Calculated properties

As measured, CdCo3N (Pm-3m) has a volume of 11.34 Å³/atom (diffraction). Calculations on CdCo3N in Pm-3m with r²SCAN yield a volume of 11.2 Å3/atom.

Calculations on SrCaHf2O6 in Fm-3m with r²SCAN yield a crystal density of 6.994 g/cm³, a mean nearest-neighbour distance of 2.220 Å, an a-axis length of 8.201 Å and an average of the 6 shortest interatomic distances from the Hf site of 2.050 Å.

As measured, CuBr (F-43m) has a hole mass of 1.4 m_e (from emission band temperature shift, exciton-electron collision emission). With r²SCAN, we obtain for CuBr in Fm-3m a hole conductivity effective mass (directional harmonic mean) of 0.691 m₀.

Calculations on LiMn2PbF9 in C2/c with r²SCAN yield a maximum local spin moment of 3.800 μB.

With PBE, we obtain for Al7Pb in P4/mmm (remark: doubtful) a density of states within about 0.2 eV of the Fermi energy of 0.403 states/eV per atom.

With PBEsol, we obtain for NiMoHf in Imma (-1.5% biaxial strain in the (001) plane) a density of states within about 0.2 eV of the Fermi energy of 1.001 states/eV per atom, a strain energy of 6.291 meV atom⁻¹ and an average in-plane stress (tensile positive) of -4.535 GPa.

Calculations on VMoS3Te in P3m1 with PBE+D3(BJ) yield an a-axis length of 3.240 Å, a lattice parameter c of 12.05 Å, a crystal density of 5.620 g/cm³, a mean nearest-neighbour distance of 2.431 Å, a shortest bond length from Te to its first coordination sphere of 2.708 Å and a longest center-to-vertex distance in the Te coordination polyhedron of 2.708 Å.

Calculations on 14H-carborundum in P3m1 (-0.8% biaxial strain in the (0001) plane) with MACE-MPA-0 (machine-learned potential) yield a strain energy of 2.432 meV atom⁻¹ and an average in-plane stress (tensile positive) of -4.661 GPa.

Calculations on pyrite-type zinc diselenide with PET-OMat-S (machine-learned potential) yield a volume of 21.6 Å3/atom.

With PBE, we obtain for BiHgO2 in P4mm (at 2 GPa) an a-axis length of 3.977 Å, a lattice parameter c of 4.607 Å, a crystal density of 10.06 g/cm³, a mean nearest-neighbour distance of 2.290 Å, a shortest bond length from Hg to its first coordination sphere of 2.421 Å and a longest center-to-vertex distance in the Hg coordination polyhedron of 2.421 Å.

Calculations on PbSn2Si in R3m (+2% uniaxial strain along [0001], other dimensions held) with PBEsol yield a density of states within about 0.2 eV of the Fermi energy of 0.137 states/eV per atom, a strain energy of 3.193 meV atom⁻¹ and a σ_uniaxial (tensile > 0) of 1.585 GPa.

Calculations on ordered In0.5Al0.5Bi in R-3m with PBEsol yield a crystal density of 8.374 g/cm³, a mean nearest-neighbour distance of 2.978 Å, an a-axis length of 4.231 Å, a lattice parameter c of 21.48 Å and an average of the 6 shortest interatomic distances from the Bi site of 3.032 Å.

With PBEsol, we obtain for SnKSb in P63mc a G_Hill of 13.41 GPa, an E_Hill of 33.70 GPa, an elastic constant C11 of 45.17 GPa, an elastic constant C12 of 15.61 GPa and an elastic constant C13 of 14.43 GPa.

Calculations on CoNi3Si8 in Pm-3m (+1.6% biaxial strain in the (110) plane, other dimensions held) with SevenNet-0 (machine-learned potential) yield a strain energy of 6.522 meV atom⁻¹ and an average in-plane stress (tensile positive) of 4.799 GPa.

Calculations on Si2CGe in Cm (-1.2% biaxial strain in the (010) plane) with PBEsol yield a density of states within about 0.4 eV of the Fermi energy of 0.167 states/eV per atom and an average in-plane stress (tensile positive) of -2.816 GPa.

With LDA, we obtain for WVO5 in Amm2 a magnetic moment per atom of 0.08 μB per atom.

With PBE, we obtain for a sheet of PtTiS2Te2 a mean nearest-neighbour distance of 2.479 Å, a thickness t measured between outermost atomic centres of 3.333 Å, an a-axis length of 3.684 Å, a lattice parameter b of 6.070 Å and an average of the 6 shortest interatomic distances from the Ti site of 2.619 Å.

Calculations on YAlO3 in R-3c with HSE06@PBE yield a theoretical band gap of 6.97 eV.

With PBE, we obtain for C40 VSi2 in P6422 (-4.5% biaxial strain in the (10-10) plane, other dimensions held) a density of states within about 0.2 eV of the Fermi energy of 0.519 states/eV per atom, a strain energy of 87.47 meV atom⁻¹ and an average in-plane stress (tensile positive) of -27.21 GPa.

Calculations on Ni4Co2FeMn in Pmm2 (+2% uniaxial strain along [100]) with r²SCAN yield a density of states within about 0.2 eV of the Fermi energy of 0.696 states/eV per atom, a DOS spin polarization near E_F of -58.95 % and a maximum local spin moment of 3.491 μB.

With PBEsol, we obtain for InGaS2 in Pmn21 a volume of 21.3 Å3/atom.

Measurements on InTe (Fm-3m) find a volume of 29.22 Å³/atom (diffraction). With LDA, we obtain for InTe (indium(II) telluride) in R3m a volume of 34.2 Å3/atom.

With TPSS, we obtain for MoP in P63/mmc (started as P63mc) a density of states within about 0.4 eV of the Fermi energy of 0.420 states/eV per atom.

With r²SCAN+D3(BJ), we obtain for ordered Ga0.5Al0.5As in P3m1 (P3m1 order with 17% unlike pairs) a formation energy per atom of -0.51 eV per atom.

With PBEsol, we obtain for NiTa3Si4 in Pm a volume of 14.4 Å3/atom.

With PET-OMat-S (machine-learned potential), we obtain for Pb2SbVO6 in P4/mmm a lowest optical-branch frequency at the BZ center (negative for an imaginary mode) of -73.15 cm⁻¹.

Calculations on PdNi2ZnSb4 in P2/m (+1.5% biaxial strain in the (100) plane) with PBE yield a density of states within about 0.2 eV of the Fermi energy of 0.415 states/eV per atom, a strain energy of 4.336 meV atom⁻¹ and an average in-plane stress (tensile positive) of 2.362 GPa.

Calculations on ordered Co2Hf0.5Zr0.5Si2 in C2/m (-3% uniaxial strain along [100]) with optB86b-vdW yield a density of states within about 0.2 eV of the Fermi energy of 0.571 states/eV per atom.

Measurements on unstrained GaN (P63mc) find a highest zone-centre phonon of 692 cm⁻¹ (300 K, inelastic x-ray scattering). Calculations on wurtzite gallium mononitride in P63mc (+2.4% biaxial strain in the (0001) plane) with PBE (remark: without LO-TO splitting) yield an ω_max(Γ) of 637 cm⁻¹.

Calculations on ordered Sn0.125Si0.875 in Pm (-0.75% biaxial strain in the (100) plane) with PBE yield a longest center-to-vertex distance in the Si coordination polyhedron of 2.589 Å and an ε_zz (z normal to the (100) plane) of 0.250 %.

Calculations on wurtzite aluminium arsenide (+0.75% uniaxial strain along [1-100]) with GFN1-xTB (tight binding) yield a lowest optical-branch frequency at the BZ center (negative for an imaginary mode) of 38.10 cm⁻¹.

With LDA, we obtain for Ni2PtCoSi4 in Pm a density of states within about 0.2 eV of the Fermi energy of 0.295 states/eV per atom.